DFT results

revPBE+D3(BJ) run on (001)-oriented rock-salt lithium bromide surface, d_slab = 16.2 Å finished: electron affinity = 1.48 eV
DFT (PBEsol) run on SnSb2S2Te2 (space group R-3m), (10-11) surface, 3.5 Å film finished: work function φ = 4.61 eV
SevenNet-l3i5 (machine-learned potential) run on monoclinic Cd6SSe2Te3 (space group Cm) finished: V/N = 32.4 Å3/atom
PBE+D3(BJ) run on monoclinic AlAsIn2P2 (space group Cm) (remark: doubtful: it includes the strain energy of another functional's geometry) finished: E_f = -0.28 eV atom⁻¹
DFT (PBEsol) run on (10-10)-oriented NiAs-type CuSn surface (space group P6_3/mmc), d_slab = 7.1 Å finished: electronic density of states near the Fermi level (within about 0.2 eV) = 0.510 states/eV per atom
PBE+D3(BJ) run on WMo3Se8 (space group P-6m2) finished: unit-cell parameter a = 3.278 Å, lattice parameter c = 25.49 Å
rSCAN run on HfTi3O8 (space group Immm), neutral O vacancy (site 1 of 3), 36-atom cell, from the pure elements (remark: doubtful: it includes the strain energy of another functional's geometry) finished: defect formation energy = 6.35 eV
PBE+D3(BJ) run on monoclinic AlB2N2P (space group Cm), neutral aluminum-site vacancy (V_Al), 36-site supercell (remark: doubtful) finished: net spin magnetization integrated over the cell = 0.333 μB, largest atomic spin magnetic moment = 0.106 μB
DFT (PBEsol) run on (11-20)-oriented rhombohedral AlAuTe2 surface (space group R3m), d_slab = 6.7 Å finished: nearest-neighbor distance averaged over all atoms = 2.607 Å, distance between the top and bottom atomic planes of the slab = 5.300 Å, minimum atomic pair distance r_min = 2.559 Å
DFT (PBEsol) run on AgI (space group F-43m) finished: shear modulus (VRH average) = 6.43 GPa, polycrystalline Young's modulus (Hill) = 18.16 GPa, C11 = 39.03 GPa, C12 = 32.13 GPa, C44 = 9.74 GPa, highest zone-center phonon frequency of the computed cell = 122.2 1/cm [observed: AgI (β, P63mc): shear modulus = 4.4 GPa, Young's modulus = 12 GPa]
DFT (PBEsol) run on cubic C4VZr3 (space group Pm-3m), substitutional molybdenum impurity at the vanadium site (Mo_V), 1 of 4 replaced finished: electronic density of states near the Fermi level (within about 0.4 eV) = 0.378 states/eV per atom
AM05 run on orthorhombic NbScSi2 (space group Pmn2_1) (remark: doubtful: it includes the strain energy of another functional's geometry) finished: E_f = -0.82 eV atom⁻¹
DFT (PBE) run on (010)-oriented monoclinic Al4Cu5Ir surface (space group C2/m), d_slab = 6.0 Å (remark: doubtful: it includes the strain energy of another functional's geometry) finished: surface energy per unit area = 1.32 J/m^2
GFN1-xTB (tight binding) run on Al4AsP3 (space group Cm) finished: incompressibility = 69 GPa
optB86b-vdW run on (010)-oriented monoclinic HgP4 surface (space group P2_1/c), d_slab = 15.6 Å finished: calculated minimum direct energy gap = 0.535 eV
rev-vdW-DF2 run on rhombohedral CdNiTe4Ti (space group R3m) finished: E_f = -0.26 eV atom⁻¹
HSE06@PBE run on Ga2TeSe (space group R3m), sheet, 2 layers finished: calculated band-gap energy = 1.56 eV [observed: GaTe0.5Se0.5 (alloy, monoclinic, C2/m): band gap = 1.8 eV (nanostructure, photoluminescence)]
DFT (PBEsol) run on rhombohedral C3Hf2Mo2 (space group R3m) finished: electronic density of states near the Fermi level (within about 0.4 eV) = 0.444 states/eV per atom
WC run on hexagonal AgN4Sc2Ti (space group P-6m2), neutral titanium-site vacancy (V_Ti), 32-atom host supercell, chemical potentials taken from the elemental phases (remark: doubtful: it includes the strain energy of another functional's geometry) finished: defect formation energy = 7.86 eV
DFT (LDA) run on monoclinic Cd3PbS6Sn2 (space group Pm) (remark: doubtful: it includes the strain energy of another functional's geometry) finished: enthalpy of mixing ΔH_mix from the P21/m end members Pb2SnS3 and Cd2SnS3 = 22.04 meV/atom
DFT (r2SCAN) run on tetragonal BiSbY2 (space group P4/mmm) finished: incompressibility = 61 GPa
DFT (LDA) run on cubic BIr6NbSc (space group F-43m), substitutional tin impurity at the niobium site (Sn_Nb), 1 of 4 replaced finished: electronic density of states near the Fermi level (within about 0.4 eV) = 0.389 states/eV per atom
DFT (r2SCAN) run on (001)-oriented B-phase vanadium(IV) oxide surface, d_slab = 12.3 Å finished: electronic density of states near the Fermi level (within about 0.2 eV) = 0.335 states/eV per atom, spin polarization around the Fermi energy = 100 %, largest atomic spin magnetic moment = 1.045 μB
DFT (LDA) run on trigonal AsGaInSb (space group P3m1) finished: electronic density of states near the Fermi level (within about 0.2 eV) = 0.127 states/eV per atom
DFT (PBEsol) run on (010)-oriented monoclinic S2SeTi3 surface (space group Cm), d_slab = 8.2 Å finished: calculated band-gap energy = 0.00 eV
DFT (PBE) run on monoclinic scandium orthoniobate (space group C2/c) finished: ρ_calc = 4.960 g/cc, nearest-neighbor distance averaged over all atoms = 1.936 Å, unit-cell parameter a = 6.866 Å, b-axis length = 10.71 Å, lattice parameter c = 4.979 Å, ∠(a, c) of the conventional cell = 132.4 deg
DFT (LDA) run on (110)-oriented L10 InMg surface, d_slab = 9.1 Å (remark: doubtful: the k-mesh, or the interpolation on it, may be too coarse) finished: electronic density of states near the Fermi level (within about 0.2 eV) = 0.525 states/eV per atom
DFT (LDA) run on ZrSnTe4 (space group P2/m), neutral Sn-on-Te antisite (next to 2 Sn and 1 Zr), 24-atom cell finished: electronic density of states near the Fermi level (within about 0.4 eV) = 0.432 states/eV per atom
SevenNet-0 (machine-learned potential) run on tetragonal tin(IV) oxide (space group P4_2/nmc), neutral tin self-interstitial (Sn_i), Sn-rich case, periodic cell with 24 atoms finished: defect formation energy = 6.54 eV
DFT (PBEsol) run on monoclinic FeLi2MnO8V2 (space group C2/m) finished: unit-cell parameter a = 8.488 Å, b-axis length = 5.709 Å, lattice parameter c = 6.189 Å
PBE+D3 run on rhombohedral AlGaO3 (space group R-3) finished: calculated widest DOS gap near the Fermi level EF = 4.052 eV, calculated electronic gap between occupied and empty levels = 4.052 eV [observed: AlGaO3 (alloy, R-3c): band gap = 6.45 eV (film, XPS energy-loss onset)]
HSE06@PBE run on (010)-oriented monoclinic Ge2N2O surface (space group Cc), d_slab = 5.4 Å finished: E_vac − E_VBM = 7.81 eV